Computed values

With r²SCAN+U+rVV10, we obtain for ramsdellite MnO2 (Pnma) a calculated least direct gap of 1.88 eV. When MnO2 (β, P42/mnm) is measured, the band gap is 0.26 eV.
Calculations on Be2(BO3)Br (R32) with PBE yield a calculated least direct gap of 4.96 eV.
With HSE06, we obtain for CsCl-type CsF (Pm-3m, no. 221) a calculated least direct gap of 8.01 eV.
Calculations on NaO2Pd (C2/m, no. 12) with r2SCAN yield a calculated least direct gap of 1.12 eV.
With r2SCAN, we obtain for calcite CCaO3 a calculated least direct gap of 5.91 eV.
Calculations on CdKLiTe2 (I-4m2, no. 119) with HSE06 yield a calculated least direct gap of 2.23 eV.
With HSE06, we obtain for Bi2Cl9Cs3 (P-3m1, no. 164) a calculated least direct gap of 3.84 eV. In the lab, Bi2Cl9Cs3 (Pnma) shows a smallest direct gap of 4.42 eV (295 K, continuum onset).
With HSE06, we obtain for AcSI (P4/nmm) a calculated least direct gap of 3.82 eV.
With HSE06, we obtain for Li2ICl (P3m1) a calculated least direct gap of 5.00 eV.
With HSE06, we obtain for AlSbTeZn (Pmm2, no. 25) a calculated least direct gap of 2.02 eV.
Calculations on BrClPt (P21, no. 4) with HSE06 yield a calculated least direct gap of 2.45 eV.
Calculations on Ca3S2Se (I4/mmm, no. 139) with HSEsol yield a calculated least direct gap of 3.24 eV, a density of 3.10 g/cm³ and an energy above competing phases of 12 meV/atom.
With HSE06, we obtain for F6Li2MgSr (R3, no. 146) a calculated least direct gap of 9.49 eV and a density of 3.46 g/cm³.
Calculations on FNa (Cmcm, no. 63) with HSE06 yield a calculated least direct gap of 8.17 eV. In the lab, FNa (Fm-3m) shows a band gap of 11.0 eV.
With r²SCAN+U, we obtain for CuF8V (P-1, no. 2) a calculated least direct gap of 1.93 eV.
With r²SCANh, we obtain for C2N6Sr3 (P-1, no. 2) a calculated least direct gap of 2.24 eV and a density of 3.51 g/cm³.
With HSE06, we obtain for MgO3Re (R3c, no. 161) a calculated least direct gap of 2.90 eV.
Calculations on MnVO3 (R-3) with r2SCAN yield a calculated least direct gap of 0.33 eV.
With r2SCAN, we obtain for Li4CrO4 (Cmcm) a calculated least direct gap of 1.80 eV.
Calculations on delafossite AgLuO2 (R-3m, no. 166) with HSE06 yield a calculated least direct gap of 4.37 eV and a density of 8.26 g/cm³.
With HSE06, we obtain for Ag2O4W (Pbam, no. 55) a calculated least direct gap of 1.85 eV. As measured, Ag2O4W (Fd-3m) has a band gap of 3.21 eV (powder, diffuse reflectance).
With PBE, we obtain for BaO4S (I41/a, no. 88) a calculated least direct gap of 5.83 eV.
Calculations on BaHfS3 (Pnma, no. 62) with HSE06 yield a calculated least direct gap of 2.06 eV.
With HSE06, we obtain for BiF6HgRb (P-6, no. 174) a calculated least direct gap of 4.94 eV.
Calculations on tetragonal AlH4Na with HSE06 yield a calculated least direct gap of 5.97 eV and a density of 1.31 g/cm³. In the lab, it shows a density of 1.27 g/cm³ (powder, over 98% pure).
Calculations on hexagonal Cl3Gd with PBE yield a calculated least direct gap of 2.08 eV.
With HSE06+D3, we obtain for Cu2ZrCl6 (P-31m) a calculated least direct gap of 2.71 eV and a density of 3.72 g/cm³.
Calculations on I2RbTl (I41/amd, no. 141) with HSE06 yield a calculated least direct gap of 3.75 eV.
Calculations on NaNbO3 (Pnma, no. 62) with r2SCAN yield a calculated least direct gap of 2.52 eV. Experimentally, NaNbO3 (Pbcm) has a smallest direct gap of 4.45 eV (295 K, spectroscopic ellipsometry).
With r²SCAN+U, we obtain for F6Li3Ni (C2/m, no. 12) a calculated least direct gap of 1.72 eV.
With r²SCAN+U+rVV10, we obtain for Mo2Br3Cl3 (Amm2) a calculated least direct gap of 3.47 eV.
Calculations on Ag2CsPS4 (I-42m, no. 121) with HSE06 yield a calculated least direct gap of 2.91 eV.